Task: estimate the BEEF-vdW result for P2Te (P21/m).
Answer: cell volume per atom 26.1 Å³ per atom

Q: What does r²SCAN give for hexagonal Ba1 Pt1 Sn1 (P$\bar{6}$m2)?
A: The cell volume per atom is 30.1 Å³ per atom.

Task: estimate the PET-MAD-S 1.6 (machine-learned potential) result for tetragonal Ag2 Al1 Cu1 (I4/mmm).
Answer: cell volume per atom 15.1 Å³ per atom

Q: What does PBEsol give for LaIr3Zn2 (P6/mmm)?
A: The cell volume per atom is 17.1 Å³ per atom.

Q: What does PBEsol give for tetragonal Hf5 Ta3 V4 (I4mm)?
A: The cell volume per atom is 17.7 Å³ per atom.

Task: estimate the mBEEF result for Ca2AgAuCu2Si4 (C222).
Answer: cell volume per atom 17.5 Å³ per atom

Q: What does PBEsol give for rhombohedral Mg1 Te1 (R3m)?
A: The cell volume per atom is 33.4 Å³ per atom.
As measured, Mg1 Te1 (P63mc) has a volume of 32.42 Å³/atom (diffraction).

Task: estimate the Stillinger-Weber (force field) result for hexagonal Hg3 S1 Te2 (P6$_3$mc).
Answer: cell volume per atom 30.5 Å³ per atom

Q: What does r²SCAN+D3(BJ) give for trigonal Hf1 Pt1 S6 Zr1 (P3m1) (+2.25% biaxial strain in the (0001) plane)?
A: The cell volume per atom is 21.8 Å³ per atom.

Task: estimate the r²SCAN result for trigonal C1 Cu1 Nb2 S2 (P3m1).
Answer: cell volume per atom 14.7 Å³ per atom

Q: What does PBEsol give for Sc2InAlN4 (P4mm) (+1.5% biaxial strain in the (001) plane)?
A: The cell volume per atom is 11.1 Å³ per atom.

Task: estimate the PBEsol+D3(BJ) result for AgBi3O6 (P2/m).
Answer: cell volume per atom 14.5 Å³ per atom

Q: What does r²SCAN give for monoclinic Cl5 Cr1 Li2 O1 (Cm)?
A: The cell volume per atom is 22.3 Å³ per atom.

Task: estimate the HSEsol result for monoclinic Au2 Ga2 S1 Se3 (C2).
Answer: cell volume per atom 22.7 Å³ per atom

Task: estimate the HSE12 result for Sr2Fe2OS2F2 (I4/mmm).
Answer: cell volume per atom 16.5 Å³ per atom
In experiments on it, the volume is 16.32 Å³/atom (293 K, diffraction).

Task: estimate the LDA result for B2 MgTl.
Answer: cell volume per atom 22.5 Å³ per atom
In experiments on it, the volume is 23.88 Å³/atom (diffraction).

Q: What does PBE0 give for monoclinic Ga1 La1 Se2 (P2$_1$)?
A: The cell volume per atom is 25.1 Å³ per atom.

Task: estimate the GFN1-xTB (tight binding) result for trigonal O1 Ti6 (P$\bar{3}$1m) (+1.2% uniaxial strain along [0001]).
Answer: cell volume per atom 15.9 Å³ per atom
Experiment gives unstrained O1 Ti6 (P-31m) a volume of 15.43 Å³/atom (diffraction).

Q: What does HSE06 give for orthorhombic Si2 Ta3 Ti1 (Fmm2)?
A: The cell volume per atom is 15.8 Å³ per atom.

Q: What does r²SCAN give for rhombohedral Ge9 Sn5 (R3m)?
A: The cell volume per atom is 27.1 Å³ per atom.

Q: What does r²SCAN give for rhombohedral In3 Mg2 Ru1 (R$\bar{3}$m)?
A: The cell volume per atom is 21.0 Å³ per atom.

Task: estimate the MACE-MPA-0 (machine-learned potential) result for orthorhombic C1 Ti2 (Cmcm).
Answer: cell volume per atom 13.1 Å³ per atom

Q: What does LDA give for InGaAsP (Cc)?
A: The cell volume per atom is 23.4 Å³ per atom.

Task: estimate the MACE-MPA-0+D3(BJ) (machine-learned potential) result for tetragonal Na2 O1 (P4$_2$/mnm).
Answer: cell volume per atom 16.1 Å³ per atom
When Na2 O1 (Fm-3m) is measured, the volume is 14.25 Å³/atom (diffraction).

Q: What does PET-OMat-S (machine-learned potential) give for trigonal Al3 As1 In1 Sb3 (P3m1)?
A: The cell volume per atom is 29.9 Å³ per atom.

Task: estimate the r²SCAN result for ZrTi2GeO8 (Cmmm).
Answer: cell volume per atom 10.8 Å³ per atom

Q: What does MACE-MPA-0 (machine-learned potential) give for orthorhombic Ca1 Cu2 (Imma)?
A: The cell volume per atom is 18.9 Å³ per atom.

Q: What does r²SCAN give for tetragonal Ge1 Sb1 Zr1 (P4/nmm) (+1% uniaxial strain along [001])?
A: The cell volume per atom is 21.3 Å³ per atom.

Task: estimate the r²SCAN result for rutile SnO$_2$ (P4$_2$/mnm) (+3% biaxial strain in the (100) plane).
Answer: cell volume per atom 12.3 Å³ per atom
Measurements on unstrained SnO2 (P42/mnm) find a volume of 11.91 Å³/atom (diffraction).

Task: estimate the PET-MAD-S 1.6+D3(BJ) (machine-learned potential) result for trigonal Hf1 S1 Se1 (P3m1).
Answer: cell volume per atom 23.6 Å³ per atom

Task: estimate the HSE06 result for monoclinic Ag2 Al1 Ge1 Sr1 (C2).
Answer: cell volume per atom 22.0 Å³ per atom

Task: estimate the rVV10 result for SnTe2 (I4/mmm).
Answer: cell volume per atom 33.4 Å³ per atom